Computed values

| formula | symmetry | case | experiment | functional | remark | net magnetic moment μ [μ_B/atom] |
|---|---|---|---|---|---|---|
| Fe$_3$PbGe$_2$ | P-6m2 | - | - | AM05 | - | 1.06 |
| CoNi2Ag | R-3m | - | - | r²SCAN+rVV10 | - | 0.82 |
| NiPt2Pd | P4/mmm | - | - | r²SCAN-L | - | 0.48 |
| NaNiCl3 | #148 | - | - | PBEsol | - | 0.40 |
| SrPdMnGe2 | F222 | - | - | PBEsol | - | 0.62 |
| MgFePt$_2$ | P4/mmm | biaxially strained by +0.5% in the (001) plane | - | PBEsol | - | 0.87 |
| Ag2NiSn | P4/mmm | on the lattice of Cu2NiSn | - | r²SCAN | - | 0.00 |
| IrPt$_5$Ni$_3$ | P31m | - | - | PBEsol+SOC | - | 0.35 |
| IrPdO4 | Cmmm | +1.5% biaxial strain in the (001) plane | - | AM05 | - | 0.00 |
| CrHfAs$_2$ | P-3m1 | biaxially strained by +2% in the (0001) plane | - | HSEsol | - | 0.00 |
| FeNi$_5$ | P4/mmm | - | - | BLYP+SOC | - | 0.92 |
| Co$_4$Al$_3$Ge | P4/mmm | biaxially strained by -2% in the (001) plane | - | PBEsol+SOC | - | 0.14 |
| EuCuSF | P4/nmm | - | - | HSE12s | - | 1.75 |
| BaIrAsO$_6$ | P312 | - | - | r²SCAN+rVV10 | - | 0.22 |
| MnPdPt$_2$O$_6$ | Cmmm | - | - | AM05 | not the ground state | 0.49 |
| BaCu2VS4 | I222 | - | - | WC | - | 0.12 |
| CuCdZnO$_3$ | P-3m1 | - | - | vdW-DF2 | - | 0.17 |
| Cu2Sb-type MnAlGe | P4/nmm | biaxially strained by -2% in the (110) plane | unstrained MnAlGe (Cu2Sb type, P4/nmm): saturation moment per atom 0.567 μB | r²SCAN | - | 0.77 |
| Ca$_2$FeO$_3$ | Immm | - | - | r²SCAN | - | 0.66 |
| Sr$_2$FeNbO$_6$ | Fm-3m | - | - | HSE06 | not the ground state; doubtful: two programs disagree under PBEsol | 0.50 |
| Fe$_2$RuGa$_3$ | P4/mmm | - | - | AM05 | - | 0.29 |
| Sr8CoIrAu2 | I4/mmm | - | - | r²SCAN+SOC | - | 0.07 |
| Co$_2$LiSn | Fm-3m | at the lattice parameters of Co$_2$FeSn | - | HSE12s | - | 0.95 |
| Co$_4$Ni$_2$Pt$_3$ | C2/m | - | - | PBEsol | - | 1.03 |
| VS$_2$ | R3m | - | - | LDA | - | 0.00 |
| Mn$_2$FeSn | F-43m | - | Mn2FeSn (alloy, P63/mmc): saturation moment per atom 1.045 μB (5 K, neutron powder diffraction) | HSE06 | - | 2.84 |
| CoNi3F4Br4 | Cm | - | - | r²SCAN | not the ground state | 0.75 |
| MnNi$_3$Ga$_2$ | P-3m1 | biaxially strained by -1.5% in the (0001) plane | - | LDA | - | 0.63 |
| Ba$_3$FeBi$_2$O$_9$ | P-3m1 | pressure: 6 GPa | - | OFR2 | - | 0.28 |
| YLuCo$_2$C$_2$ | Fmmm | - | - | HSE06 | - | 0.65 |
| Hf$_2$VPt | Fm-3m | - | - | r²SCAN+D3(BJ) | - | 0.34 |
| NiGaP | F-43m | at the lattice parameters of NiAlP | - | HSE06 | - | 0.00 |